| Crystal | Symmetry | System | Functional | Result | lab value |
|---|---|---|---|---|---|
| pyrochlore Lu2V2O7 | No. 227 | +2.4% uniaxial strain parallel to [110] | r2SCAN+D3(BJ) | net spin moment 0.18 μB/atom | Lu2V2O7 (Fd-3m): net moment 0.176 μB/atom (at 5 K, by magnetisation measurements, on a polycrystal) |
| Ni2InSn | P63/mmc | - | r2SCAN | mean atomic volume 15.9 Å^3/atom | - |
| Sc4P3S | No. 65 | - | PBEsol | incompressibility 106 GPa | - |
| VZrCN | No. 129 | - | MACE-MPA-0 (machine-learned potential) | Voigt–Reuss–Hill shear modulus 124.6 GPa; VRH-averaged elastic modulus E 322.5 GPa; elastic constant C11 481.8 GPa; elastic constant C12 201.6 GPa; elastic constant C13 150.1 GPa; elastic constant C33 399.2 GPa | - |
| Ti4WCo3 | P4/mmm | - | MS0 | average DOS within approximately ±0.2 eV of the Fermi level 0.926 states/eV per atom | - |
| V4MgC2Sb | No. 187 | - | HISS+SOC | calculated electronic band gap 0.00 eV | - |
| CsPSSe2 | Immm | -0.8% uniaxial strain along [100] | PBEsol | frequency of the lowest Γ-point optical mode (negative values denote imaginary frequencies) 27.36 cm^-1 | - |
| La2Te2S | No. 166 | - | rVV10 | frequency of the lowest Γ-point optical mode (negative values denote imaginary frequencies) 41.63 cm^-1 | - |
| alpha-B | - | (0001) plane strained biaxially by +2.4% | r2SCAN+D4 | mean atomic volume 7.5 Å^3/atom | unstrained B (R-3m): volume 7.32 Å³/atom (diffraction) |
| Sn3GeRuP4 | No. 1 | - | PET-MAD-S 1.6 (machine-learned potential) | Voigt–Reuss–Hill shear modulus 55.25 GPa; VRH-averaged elastic modulus E 137.7 GPa; Γ-point frequency of the computational cell's topmost phonon branch 378.5 cm^-1; energy of mixing ΔE_mix (reference states: Ge4RuP4 and Sn4RuP4, both in space group P1) 27.46 meV atom⁻¹; Voigt-Reuss-Hill Poisson ratio ν_VRH 0.246; polycrystalline longitudinal sound velocity 5.362 km/s | - |
| GaAlBNAs2 | No. 8 | - | HSE06 | average DOS within approximately ±0.4 eV of the Fermi level 0.031 states/eV per atom | - |
| SrRu2GeAs | No. 107 | - | HSE06 | frequency of the lowest Γ-point optical mode (negative values denote imaginary frequencies) 119.4 cm^-1 | - |